LDA predicts that a Ge-for-O substitution (Ge_O) (site 3 of 4) in hexagonal InYO3 (P63cm, #185) (1/18 substitution) has a computed widest band gap in the vicinity of the Fermi level of 1.090 eV and a computed HOMO-LUMO gap of 0.224 eV. In experiments on undoped InYO3 (P63cm), the band gap is 3.8 eV (powder, diffuse reflectance edge).
HSE gives a Te-for-S substitution (Te_S) (site 3 of 3) in CaPS3 (P21/c, #14) (1/24 substitution) a computed widest band gap in the vicinity of the Fermi level of 3.550 eV and a computed HOMO-LUMO gap of 3.550 eV.
HSE predicts that a neutral Cu vacancy defect (Vac_Cu) in a sheet of CuF3 (cell size N_atoms = 32) has a computed widest band gap in the vicinity of the Fermi level of 2.557 eV.
GGA-PBEsol predicts that a neutral Nb antisite on the Te site (Nb_Te) in NbRb3Se3Te (R3m, #160) (cell size N_atoms = 32) has a computed widest band gap in the vicinity of the Fermi level of 0.549 eV and a computed HOMO-LUMO gap of 0.549 eV.
DD-PBE0 predicts that an Ir-for-Si substitution (Ir_Si) in hafnon (HfSiO4) (1/8 substitution) has a computed widest band gap in the vicinity of the Fermi level of 3.380 eV, a computed HOMO-LUMO gap of 3.380 eV, a net spin magnetisation per cell of 1 μB and a largest on-site spin moment of 0.474 μB. Experimentally, undoped HfSiO4 (amorphous) has a band gap of 6.0 eV.
HLE17 predicts that neutral interstitial N (N_i) in KH2N (P21212, #18) (cell size N_atoms = 32) has a computed widest band gap in the vicinity of the Fermi level of 2.425 eV and a computed HOMO-LUMO gap of 2.425 eV.
HSE gives Cu2CdGeTe4 (I-42m) (remark: doubtful) a computed widest band gap in the vicinity of the Fermi level of 0.684 eV.
HSE gives a Sb-for-Se substitution (Sb_Se) (site 2 of 2) in ordered Cd0.5Zn0.5Se0.5Te0.5 (I212121, #24) (1/8 substitution) a computed widest band gap in the vicinity of the Fermi level of 0.935 eV and a computed HOMO-LUMO gap of 0.000 eV.
AM05 gives a Sc-for-Sr substitution (Sc_Sr) in WZnSr2O6 (I4/m, #87) (1/6 substitution) (remark: doubtful: the cell's symmetry or starting geometry may have kept it from a lower structure) a computed widest band gap in the vicinity of the Fermi level of 2.838 eV.
PBE0 predicts that a neutral Sb vacancy defect (Vac_Sb) in ordered InP0.25As0.25Sb0.5 (I-42m, #121) (cell size N_atoms = 32) (remark: doubtful) has a computed widest band gap in the vicinity of the Fermi level of 0.323 eV, a computed HOMO-LUMO gap of 0.323 eV and a net spin magnetisation per cell of 1 μB.
optB88-vdW predicts that a C-for-O substitution (C_O) (site 3 of 4) in monoclinic TaLaO4 (P21/c, #14) (x_C = 6.25%) (remark: doubtful) has a computed widest band gap in the vicinity of the Fermi level of 0.985 eV.
sX-LDA gives orthorhombic SnSrO3 (Pnma, #62) a computed widest band gap in the vicinity of the Fermi level of 3.378 eV and a computed HOMO-LUMO gap of 3.378 eV. Experimentally, it has an optical gap of 3.88 eV (298 K, direct allowed, undoped sample, UV-visible absorption).
r²SCAN predicts that Tl3AsSe3 (R3m, #160) has a computed widest band gap in the vicinity of the Fermi level of 1.003 eV and a computed HOMO-LUMO gap of 1.003 eV. Experiment gives it a band gap of 1.3 eV.
HSE predicts that OsSr2H6 (Fm-3m, #225) has a computed widest band gap in the vicinity of the Fermi level of 3.679 eV and a computed HOMO-LUMO gap of 3.679 eV.
HSE gives an As-for-Bi substitution (As_Bi) (site 1 of 2) in monoclinic BiBaO3 (C2/m, #12) (x_As = 12.5%) a computed widest band gap in the vicinity of the Fermi level of 0.970 eV and a computed HOMO-LUMO gap of 0.970 eV.
HSE predicts that a neutral N vacancy defect (Vac_N) (site 1 of 3) in B3N2P (C222, #21) (cell size N_atoms = 72) has a computed widest band gap in the vicinity of the Fermi level of 0.924 eV, a computed HOMO-LUMO gap of 0.924 eV, a net spin magnetisation per cell of 1 μB and a largest on-site spin moment of 0.072 μB.
TASK predicts that a Cr-for-Hg substitution (Cr_Hg) in α-HgS (1/12 substitution) has a computed widest band gap in the vicinity of the Fermi level of 0.716 eV and a computed HOMO-LUMO gap of 0.716 eV. In experiments on undoped HgS (P3121), the band gap is 2.1 eV (red form).
HSE gives AlGa5AsSb5 (Pm, #6) a computed widest band gap in the vicinity of the Fermi level of 0.521 eV and a computed HOMO-LUMO gap of 0.521 eV.
HISS predicts that a neutral Ga-on-Al antisite (site 2 of 3) in Ga2Al3N2P3 (P1) (30-atom cell) has a computed widest band gap in the vicinity of the Fermi level of 1.090 eV and a computed HOMO-LUMO gap of 1.090 eV.
HSE gives neutral interstitial B (B_i) in Mg3BN3 (P4/mmm, #123) (cell size N_atoms = 56) (remark: doubtful) a computed widest band gap in the vicinity of the Fermi level of 1.004 eV.
DD-RSH-CAM gives a Mg-for-Li substitution (Mg_Li) in BiTlLi2Cl6 (R-3, #148) (1/6 substitution) (remark: doubtful) a computed widest band gap in the vicinity of the Fermi level of 2.924 eV.
MS1 gives a neutral Cl vacancy defect (Vac_Cl) in ordered K0.5Li0.5CuCl2 (I222, #23) (cell size N_atoms = 32) (remark: doubtful) a computed widest band gap in the vicinity of the Fermi level of 0.858 eV.
revPBE0 gives a Nb-for-vanadium substitution (Nb_V) in VTa2O6 (P42/mnm, #136) (1/4 substitution) (remark: not the ground state) a computed widest band gap in the vicinity of the Fermi level of 0.339 eV, a computed HOMO-LUMO gap of 0.000 eV, a net spin magnetisation per cell of 8 μB and a largest on-site spin moment of 2.373 μB.
HSE gives a S-for-Se substitution (S_Se) in ordered Mg0.25Hg0.75Se0.5Te0.5 (Cmm2, #35) (1/8 substitution) a computed widest band gap in the vicinity of the Fermi level of 0.659 eV and a computed HOMO-LUMO gap of 0.659 eV.
evGW0@r2SCAN gives a Sb-for-As substitution (Sb_As) in Al3CuAs2Se2 (P-4m2, #115) (1/8 substitution) a computed widest band gap in the vicinity of the Fermi level of 1.490 eV and a computed HOMO-LUMO gap of 1.490 eV.
LDA predicts that CdSnO2 (P21/m) has a computed widest band gap in the vicinity of the Fermi level of 0.831 eV and a computed HOMO-LUMO gap of 0.831 eV.
r2SCANh+SOC gives a Rh-for-Co substitution (Rh_Co) in CoLaC2 (P41, #76) (x_Rh = 12.5%) (remark: doubtful) a computed widest band gap in the vicinity of the Fermi level of 0.390 eV and a computed HOMO-LUMO gap of 0.390 eV.
r2SCAN+rVV10 predicts that Si substituting for Sb in In2Ga2As3Sb (Fmm2) (1 in 4) has a computed widest band gap in the vicinity of the Fermi level of 0.219 eV and a computed HOMO-LUMO gap of 0.000 eV.
HSE gives a N-for-O substitution (N_O) (site 3 of 3) in ZnCa3O4 (Pmn21, #31) (1/16 substitution) (remark: doubtful) a computed widest band gap in the vicinity of the Fermi level of 2.321 eV.
HSE gives K2H6SnO6 (R-3, #148) a computed widest band gap in the vicinity of the Fermi level of 5.704 eV and a computed HOMO-LUMO gap of 5.704 eV.
r2SCAN+rVV10 predicts that a neutral Te vacancy in Cs2Mn3Te4 (Ibam) (36-atom cell) (remark: not the ground state) has a computed widest band gap in the vicinity of the Fermi level of 0.900 eV and a computed HOMO-LUMO gap of 0.900 eV.
DD-PBE0 predicts that Cl substituting for F (1-fold site) in CsSbF4 (C2) (1 in 16) has a computed widest band gap in the vicinity of the Fermi level of 7.776 eV and a computed HOMO-LUMO gap of 7.776 eV.